Calculated properties

With r²SCAN-L, we obtain for CdZn4S2Se3 in I-4m2 a cell volume per atom of 22.6 A^3/atom.
Calculations on Ir$_2$Pb$_5$ in No. 15 with HSE06 yield a cell volume per atom of 24.3 A^3/atom.
With HSE06, we obtain for Cu$_2$Ga$_2$La in No. 129 a cell volume per atom of 18.7 A^3/atom.
With MACE-MPA-0 (machine-learned potential), we obtain for Al$_2$As$_3$Ga$_4$Sb$_3$ in No. 156 (biaxially strained by -3% in the (0001) plane) a cell volume per atom of 25.5 A^3/atom.
Calculations on CsF$_6$Tc in No. 166 with r²SCAN yield a cell volume per atom of 18.1 A^3/atom.
With r²SCAN, we obtain for ordered LaRh$_2$Ga$_{0.5}$Al$_{1.5}$ in No. 115 a cell volume per atom of 18.9 A^3/atom.
With vdW-DF2, we obtain for CdO$_5$RhSr$_2$ in No. 71 a cell volume per atom of 15.6 A^3/atom.
With PBEsol, we obtain for ordered LiAl$_{0.5}$Ga$_{0.5}$Se$_2$ in No. 82 a cell volume per atom of 23.0 A^3/atom.
Calculations on ordered GeSb$_2$Se$_{0.5}$Te$_{3.5}$ in No. 6 with r²SCAN+rVV10 yield a cell volume per atom of 30.7 A^3/atom.
With MEAM (force field), we obtain for FeMn$_3$Ni$_2$ in No. 123 a cell volume per atom of 11.8 A^3/atom.
Calculations on ordered Mg$_{0.2}$Cd$_{0.8}$S$_{0.8}$Te$_{0.2}$ in No. 160 (uniaxial [0001] strain of +1.2%) with PBEsol yield a cell volume per atom of 26.1 A^3/atom.
With r²SCAN, we obtain for CoSnNi6 in P4/mmm a cell volume per atom of 11.7 A^3/atom.
With HSE06, we obtain for CuNi$_7$PtRu$_3$ in No. 47 a cell volume per atom of 11.7 A^3/atom.
With PET-OMat-S (machine-learned potential), we obtain for Al$_3$Ni$_2$ in No. 139 (uniaxial [100] strain of +1.2%) a cell volume per atom of 12.8 A^3/atom.
With PBEsol, we obtain for ordered KIn$_{0.5}$Ga$_{0.5}$Sb in No. 8 a cell volume per atom of 33.6 A^3/atom.
Calculations on NaC$_9$H$_7$O$_7$ in No. 2 with PET-OMAD-S (machine-learned potential) yield a cell volume per atom of 10.2 A^3/atom. When it is measured, the volume is 10.08 Å³/atom (296 K, diffraction).
With r²SCAN, we obtain for BrCl$_5$Cs$_2$Ge in No. 107 a cell volume per atom of 31.4 A^3/atom.
With r²SCAN, we obtain for Co$_3$Mn in No. 194 a cell volume per atom of 11.5 A^3/atom.
Calculations on Ti5CrMn6 in Immm (-3% uniaxial strain along [010]) with MACE-MPA-0 (machine-learned potential) yield a cell volume per atom of 12.7 A^3/atom.
With HSE06, we obtain for CdPb$_3$Sn$_2$Te$_6$ in No. 12 (0.5 GPa) a cell volume per atom of 32.2 A^3/atom.
With PET-OMAD-S (machine-learned potential), we obtain for GaGeIn$_2$Zn$_2$ in No. 1 (remark: doubtful) a cell volume per atom of 19.5 A^3/atom.
With r²SCAN, we obtain for CSiTiW in No. 160 (biaxially strained by -2.4% in the (0001) plane) a cell volume per atom of 12.8 A^3/atom.
Calculations on AgAuLa$_2$Sn$_4$ in No. 38 with PBEsol yield a cell volume per atom of 24.9 A^3/atom.
Calculations on ZnP2 in R3m (-1% biaxial strain in the (11-20) plane) with LDA yield a cell volume per atom of 14.9 A^3/atom. As measured, unstrained ZnP2 (P43212) has a volume of 19.82 Å³/atom (diffraction).